DFT results

PtNi<sub>3</sub> in I4/mmm, spin-polarized, FM | r²SCAN | volume: 11.9 Å³ per atom
In5GaN3Sb3 in P3m1 | PBEsol | formation energy: 0.02 eV per atom
Sc<sub>2</sub>NiGa in P4/mmm | PBEsol | density of states within about 0.2 eV of the Fermi level: 0.603 states/eV per atom | mean Fermi velocity: 3.718 10⁵ m/s | Poisson's ratio (Hill average): 0.304 | longitudinal speed of sound in a polycrystal: 5.445 km/s | transverse speed of sound in a polycrystal: 2.887 km/s | elastic Debye temperature: 375.4 K
La<sub>2</sub>TiZnAs<sub>2</sub>O<sub>2</sub> in P-4m2 | SevenNet-l3i5 (machine-learned potential) (remark: without LO-TO splitting) | highest zone-center phonon: 398 cm⁻¹
2H-tantalum disulfide, +1.2% [1-100] uniaxial strain | optB88-vdW | volume: 19.7 Å³ per atom; vs experiment: unstrained TaS2 (P63/mmc): volume 19.18 Å³/atom (diffraction)
Sc4AgNi2Hg in R-3m | HSE06 | calculated band gap: 0.00 eV
Zr4C2SO in R-3m | SevenNet-l3i5 (machine-learned potential) | formation energy: -1.53 eV per atom
Nb4ZnC2As in P-6m2 | r²SCAN | lattice constant a: 3.251 Å | lattice constant c: 12.63 Å | density: 7.697 g/cm³ | mean distance to the nearest neighbour: 2.334 Å | shortest distance from Nb to its first shell of neighbours: 2.179 Å | longest distance from Nb to its first shell of neighbours: 2.238 Å
VPtS<sub>2</sub>Se<sub>2</sub> in Pm | HSE06+D3(BJ) (remark: doubtful: it includes the strain energy of another functional's geometry) | formation energy: -0.67 eV per atom
Cu<sub>2</sub>Ag in P6<sub>3</sub>/mmc | TM (remark: doubtful: it includes the strain energy of another functional's geometry) | formation energy: 0.21 eV per atom
KBiHf2O6 in Amm2 | PBEsol | formation energy: -2.79 eV per atom
Zn3GeO4 in P1 | r²SCAN (remark: doubtful: a label or description may not fit the structure that was computed) | mean distance from the Zn site to its first shell of neighbours: 1.968 Å